Simulation summary

When Zn3TeO6 [R3] is calculated with r2SCANh, the calculated VBM–CBM gap is 3.08 eV.
We ran DFT-PBEsol on Al8Fe7 [C222_1] and found that its formation energy is -0.25 eV per atom.
We ran G0W0 from HSE06 on FeO3V [R32] (start: HSE06) and found that its QP energy gap Eg from HSE06-based G0W0 is 1.43 eV, its smallest direct QP gap between same-spin bands from one-shot GW on HSE06 is 1.61 eV, its CBM spin splitting ΔE_CBM (G₀W₀/HSE06) is 1.66 eV and its VBM exchange splitting ΔEex (G₀W₀/HSE06) is 1.86 eV.
We ran r2SCAN+U on GeLi8Mn3O9 [Cm] and found that its formation energy is -2.03 eV per atom.
We ran DFT-r2SCAN on HfN4Ti2 [P-1] and found that its formation energy is -1.69 eV per atom.
We ran DFT-r2SCAN on a (103)-oriented Cu2Mn3 surface [I4/mmm] and found that its γ_surf is 1.89 J/m2.
We ran derived from a Pourbaix diagram (r2SCAN, with tabulated energies of ions and oxides) on CoSe2 [Pbca] and found that its maximum Pourbaix decomposition energy per Co atom at pH 0 from −0.2 to 0.2 V is 0.71 eV.
We ran DFT-r2SCAN on O7SrW2 [P2_1/c] and found that its volumetric mass density is 6.45 g/cm³, its energy above the convex hull of competing phases is 66 meV/atom and its energy of cohesion is 6.35 eV per atom.
We ran DFT-r2SCAN on B2CoOs4Sc2W [P4/mmm] and found that its formation energy is -0.12 eV per atom.
We ran DFT-r2SCAN on YMn3AlGe [P-6m2] and found that its maximum local moment m_max is 3.54 Bohr magnetons, its μ_0M_s is 0.00 T, its spin polarization ratio at the Fermi energy (absolute value) is 0.00 % and its energy of the lowest non-ferromagnetic order relative to the ferromagnetic state is -51 meV per magnetic atom.
We ran DFT-r2SCAN on BeMn4 [Pm-3m] and found that its formation energy is 0.41 eV per atom.
When FeHfNS2 [I4/mmm] is calculated with r2SCAN+rVV10, the volume is 15.6 Å³ per atom.
When S4Sn3 [C2/m] is calculated with DFT-HSE06, the calculated VBM–CBM gap is 0.74 eV.
We ran r2SCAN+U+rVV10 on Cl7CoFeHo [C2] (remark: 4f moments left out; the magnetic order is undecided) and found that its net magnetic moment μ is 0.10 μ_B/atom.
When CGaMn2 [P6_3/mmc] is calculated with DFT-r2SCAN, the volumetric mass density is 7.04 g/cm³, the energy above the convex hull of competing phases is 14 meV/atom, the energy of cohesion is 4.39 eV per atom and the electronic density of states at the Fermi level N(EF) is 0.32 per eV per atom.
We ran AFQMC on the volume (with the RPA's size correction and r2SCAN+rVV10's curve) on Fr2Te [Fm-3m] and found that its volume from auxiliary-field quantum Monte Carlo is 60.61 Å³ per atom and its B0 (AFQMC) is 11 GPa.